Calculated properties

At the DFT-r2SCAN level, CdO [P4₂/mnm] shows a volume per atom of 17.2 Å³ per atom. In the lab, CdO (Fm-3m) shows a volume of 12.94 Å³/atom (diffraction).
At the DFT-PBEsol level, ordered AlAs₀.₇₅Sb₀.₂₅ [Pmm2] shows an E_f of -0.34 eV per atom.